crystal; space group; method; result; lab value
La1 O4 Pa1; P4/mmm, No. 123; HSE06; calculated direct gap E_g^dir 4.12 eV; -
Zn3AsI3; Cmc21; HSE06; calculated direct gap E_g^dir 2.59 eV; -
olivine-type LiInSiO4; -; HSE06; calculated direct gap E_g^dir 5.17 eV; -
LiBaAs; P-6m2; HSE06; calculated direct gap E_g^dir 1.22 eV; -
LiAcTe2; P3m1; HSE06; calculated direct gap E_g^dir 2.90 eV; -
Ba2 Cl1 Cu1 O2; R-3m, No. 166; HSE06; calculated direct gap E_g^dir 3.88 eV; -
ReO3-type uranium trioxide; -; HSE06; calculated direct gap E_g^dir 3.60 eV; UO3 (P21): band gap 2.17 eV (experimental value quoted from Idriss)
Cs3Sb2I9; P-3m1; HSE06; calculated direct gap E_g^dir 1.86 eV; -
Cd1 K2 O2; Pbcn, No. 60; r2SCAN; calculated direct gap E_g^dir 1.87 eV; -
NbIO6; R-3; HSE06; calculated direct gap E_g^dir 3.61 eV; -
NbSe2Cl2; C2/m; HSE06+D3; "calculated direct gap E_g^dir 1.45 eV; density ρ 4.85 g/cm^3; energy above the convex hull of competing phases -18 meV atom⁻¹"; -
ordered PbTe0.5S0.5; R-3m, No. 166; HSE06; calculated direct gap E_g^dir 0.99 eV; -
ilmenite-type zinc metatitanate; -; HSE06; calculated direct gap E_g^dir 4.79 eV; band gap 3.06 eV
Ba1 Bi1 I1 O2; Cmcm, No. 63; HSE06; calculated direct gap E_g^dir 4.27 eV; -
Ge1 I2 Y2; R-3m, No. 166; HSE06; calculated direct gap E_g^dir 1.02 eV; -
Ga2 La2 Mg1 O7; P-421m, No. 113; r2SCAN; calculated direct gap E_g^dir 4.15 eV; -
mercury tungstate; C2/c, No. 15; HSE06; calculated direct gap E_g^dir 4.06 eV; -
In1 O2 Y1; R-3m, No. 166; r2SCAN; calculated direct gap E_g^dir 0.41 eV; -
Bi1 Mg1 O5 V1; P21/c, No. 14; r2SCAN; calculated direct gap E_g^dir 3.50 eV; -
Rb5TeCl3; P4/nmm; r2SCAN+rVV10; calculated direct gap E_g^dir 2.49 eV; -
Li4 S4 Ti1; I222, No. 23; HSE06; calculated direct gap E_g^dir 2.20 eV; -
cubic CsSnBr3; Pm-3m; HSE06; calculated direct gap E_g^dir 0.68 eV; -
Ca2 Cl1 P1; Fd-3m, No. 227; HSE06; calculated direct gap E_g^dir 2.25 eV; -
Bi1 Cu1 O2; R-3m, No. 166; HSE06; calculated direct gap E_g^dir 2.94 eV; -
Cu2 Se3 Si1; C2, No. 5; HSE06; calculated direct gap E_g^dir 1.30 eV; -
3R-copper indium oxide; -; HSE06; calculated direct gap E_g^dir 2.64 eV; -
N12 P6 Se1 Sr4; I-43m, No. 217; r2SCAN; calculated direct gap E_g^dir 3.95 eV; -
Ba2 Br6 Sr1; Immm, No. 71; HSE06; calculated direct gap E_g^dir 5.73 eV; -
pentalithium aluminate; Pmmn, No. 59; r2SCAN; calculated direct gap E_g^dir 5.76 eV; -
O2 Pb1 Sn1; Pmma, No. 51; HSE06; calculated direct gap E_g^dir 0.89 eV; -
monoclinic GaAlO3; C2/m; HSE06; calculated direct gap E_g^dir 5.20 eV; GaAlO3 (alloy, R-3c): band gap 6.45 eV (film, XPS energy-loss onset)
K1 O5 Te1 V1; Pna21, No. 33; r2SCAN; calculated direct gap E_g^dir 2.71 eV; -